Calculated properties

formula & space group & system & theory & remark & result & measured \\
\hline
SmIr3P & I4mm & (101) surface & r²SCAN & - & surface energy 1.9 J/m^2 & - \\
Sc$_{2}$BiSe (10$\bar{1}$4) & R$\bar{3}$m, #166 & - & r²SCAN+rVV10 & - & work function Φ 3.6 eV & - \\
CuMg2InS4 & I-42m & - & r²SCAN & - & density ρ 3.36 g cm⁻³; energy above the lowest-energy combination of other phases 28 meV/atom; cohesive energy per atom 3.82 eV per atom & - \\
SrHf(BO$_{3}$)$_{2}$ & R$\bar{3}$, #148 & - & r²SCAN & - & shear modulus of elasticity 51 GPa; Young's modulus 132 GPa & - \\
Ag$_{32}$Sn$_{7}$OsSe$_{32}$ & Cm, #8 & - & r²SCAN+rVV10 & - & density ρ 6.71 g cm⁻³; energy above the lowest-energy combination of other phases 59 meV/atom; cohesive energy per atom 3.23 eV per atom & - \\
HfBi (001) & P4/nmm, #129 & - & r²SCAN+rVV10 & - & work function Φ 4.5 eV & - \\
GdYCu$_{4}$ & Imm2, #44 & - & r²SCAN & - & max. atomic moment 7.12 μ_B; magnetization 0.00 T; absolute value of the spin polarization at E$_{F}$ 0.00 %; energy change from FM to the most stable non-FM ordering -4 meV per magnetic atom & - \\
Hf$_{5}$Pt & P4/mmm, #123 & - & r²SCAN+rVV10 & - & formation energy from the elements -0.3 eV per atom & - \\
α-NaFeO2 & R-3m & - & r²SCAN+U & - & max. atomic moment 4.03 μ_B; magnetization 0.00 T; energy change from FM to the most stable non-FM ordering -1 meV per magnetic atom & saturation moment per atom 1.25 μB (in a saturating field, pulsed-field magnetization to 25 T); NaFeO2 (β, Pna21): ordered moment 4.2 μB (for Fe, 290 K) \\
NiGa$_{3}$(NO$_{2}$)$_{4}$(NO$_{3}$)$_{16}$ (100) & P1, #1 & - & r²SCAN+rVV10 & - & surface energy 0.2 J/m^2 & - \\
Hf2ZrAs & P42/n & (110) surface & r²SCAN & on (110), next to Hf & kinetic barrier to dissociation of surface-bound NH$_{3}$ with the r2SCAN meta-GGA 0.65 eV; transition-state energy E$_{TS}$ for dissociative adsorption of NH$_{3}$ (r²SCAN) -0.414 eV & - \\
NbAs$_{2}$ (niobium diarsenide) & C2/m, #12 & - & r²SCAN & - & bulk modulus 135 GPa & - \\